NiMn (R-3m) by r²SCAN => computed band gap 0.00 eV; vs experiment: NiMn (L1_0, P4/mmm): band gap 0 eV (a metal, no gap)
Al2 La1 Sc1 (#225) by GGA-PBEsol => formation energy per atom -0.36 eV atom⁻¹
Pt5 Ta1 (#12), biaxial ε$_{∥}$ = +3%, (001) plane by r2SCAN+SOC => cell volume per atom 15.9 Å3/atom
Gd2 O7 Si2 (#12), external pressure of 20 GPa by PET-OMat-S (machine-learned potential) => lowest zone-centre optic mode frequency (negative when imaginary) 49.13 1/cm
Ni1 Si2 (#225), biaxial ε$_{∥}$ = +2%, (001) plane by LDA => basal-plane resistivity scaling figure of merit (ρ$_{0λ}$) 11.87 10⁻¹⁶ Ω m², ρ$_{0}$ × λ (∥ c) 13.88 10⁻¹⁶ Ω m², total energy per atom referenced to zero strain 4.826 meV atom⁻¹, mean biaxial stress (tension positive) 2.781 GPa
BeCdHg2Te4 (I-4) by PET-OMat-S (machine-learned potential) => cell volume per atom 32.5 Å3/atom
ordered Mg$_{0.5}$Zn$_{0.5}$SiP$_{2}$ (#82) by PET-MAD-S 1.6+D3(BJ) (machine-learned potential) => transverse acoustic velocity v$_{T}$ in polycrystalline form 3.946 km/s, Θ$_{D}$ (elastic) 484.2 K
Sr3AsBr3 (Pm-3m) by HSE => computed lowest direct bandgap 2.304 eV
Heusler TiCo2Al (Fm-3m), +1.2% biaxial strain in the (001) plane by SevenNet-0 (machine-learned potential) => lowest zone-centre optic mode frequency (negative when imaginary) 111.4 1/cm
ordered W$_{0.8}$Mo$_{0.2}$ (#69), [010] axis strained uniaxially by +2.4% by GGA-PBEsol => lowest zone-centre optic mode frequency (negative when imaginary) 81.67 1/cm
Nb3 S8 Ti1 (#160) by rVV10 => elastic stiffness c13 13.12 GPa, elastic stiffness c33 48.68 GPa, elastic stiffness c44 8.20 GPa, largest atomic spin magnetic moment 0.301 Bohr magnetons, ν$_{H}$ 0.286
B1 Ru3 Zr1 (#221) by GGA-PBEsol (remark: without LO-TO splitting) => highest optical phonon frequency at Γ 648 1/cm
Ag5 Ca1 Mg1 (#119) by HSE12s => cell volume per atom 20.6 Å3/atom
C1 Ca1 Cs1 F1 O3 (#187) by SevenNet-0 (machine-learned potential) => bulk modulus B$_{0}$ 47 GPa
Fe1 Ni2 Te4 (#12), (001) plane strained biaxially by +3%, remaining dimensions unchanged by r2SCAN+rVV10 => magnetic moment per atom 0.26 Bohr magnetons per atom
Ag2 K3 Na1 Te3 (#38) by HSE => formation energy per atom -0.82 eV atom⁻¹
Hf1 N2 Ti1 Zr1 (#160) by GGA-PBEsol => basal-plane resistivity scaling figure of merit (ρ$_{0λ}$) 25.80 10⁻¹⁶ Ω m², ρ$_{0}$ × λ (∥ c) 14.41 10⁻¹⁶ Ω m², ν$_{H}$ 0.259, longitudinal wave velocity of the polycrystalline aggregate 6.465 km/s, transverse acoustic velocity v$_{T}$ in polycrystalline form 3.685 km/s, Θ$_{D}$ (elastic) 519.2 K
beta-HgS (F-43m), +1% uniaxial strain along [001], other dimensions held by HSE => computed lowest direct bandgap 0.384 eV, total energy per atom referenced to zero strain 1.005 meV atom⁻¹, tension-positive uniaxial stress 0.807 GPa; vs experiment: HgS (F-43m): optical gap 0.54 eV (film, absorption edge from transmission and reflection)
TiNbCo10 (C2/m) by LDA (remark: doubtful: it includes the strain energy of another functional's geometry) => alloy formation enthalpy from the Cmmm parent compounds TiCo$_{5}$ and NbCo$_{5}$ -0.053 meV atom⁻¹
Al2 Ga1 P3 (#156) by PBEsol on HSE06 bands+SOC => 300 K ab-plane hole mobility μ$_{h}$ 156.9 cm2/V·s, hole mobility μ$_{h}$ along [001] at room temperature 83.18 cm2/V·s, 300 K mobility of holes in the loading direction 83.18 cm2/V·s, 300 K mobility of holes averaged over directions perpendicular to the stress 156.9 cm2/V·s
Cu2 In1 O16 Sc1 W4 (#5) by r2SCAN+D3(BJ) (remark: doubtful) => average high-frequency dielectric constant 7.681, long-wavelength refractive index n$_{∞}$ averaged over polarisation directions 2.771
Ag1 Cd1 H6 Ir1 (#216), with the lattice vectors of NaCdIrH$_{6}$ by N12 => lowest zone-centre optic mode frequency (negative when imaginary) -308.0 1/cm
Au1 Ba1 Ga2 Si1 (#107) by GGA-PBEsol => cell volume per atom 21.3 Å3/atom
Nb3Mo2Ru (P4/mmm) by r²SCAN => N(E) within ~0.2 eV of E$_{F}$ 0.683 states/eV per atom, free-carrier plasma energy averaged over all directions 5.700 eV, free-carrier plasma energy in the ab plane 6.085 eV, ħω_p,c 4.837 eV, ⟨ρλ⟩ (orientational average) 8.669 10⁻¹⁶ Ω m², basal-plane resistivity scaling figure of merit (ρ$_{0λ}$) 7.845 10⁻¹⁶ Ω m²
Co1 La1 Sn5 (#123) by SCAN+rVV10 => N(E) within ~0.2 eV of E$_{F}$ 0.540 states/eV per atom
Na4AuIBrCl (P2/m), -1.6% uniaxial strain along [001] by PBE0 => computed band gap 3.55 eV
Mg1 O3 Pt1 (#63) by DD-RSH-CAM => computed lowest direct bandgap 4.507 eV
Mo1 O6 Ti1 V2 (#146), biaxial ε$_{∥}$ = +1.2%, (11$\bar{2}$0) plane by HSE (remark: doubtful) => largest atomic spin magnetic moment 2.252 Bohr magnetons
BaSiCl4F2 (I4/mmm) by GGA-PBEsol => cell volume per atom 29.0 Å3/atom
Al1 Ba1 Cu1 Si2 (#119) by GGA-PBEsol => room-temperature resistivity 42.5 μΩ·cm
4H-Au (P63/mmc) by LDA+SOC => lowest zone-centre optic mode frequency (negative when imaginary) 30.80 1/cm
ordered Cd$_{0.75}$Hg$_{0.25}$S$_{0.25}$Te$_{0.75}$ (#156), [11$\bar{2}$0] axis strained uniaxially by -1% by r²SCAN (remark: without LO-TO splitting) => highest optical phonon frequency at Γ 265 1/cm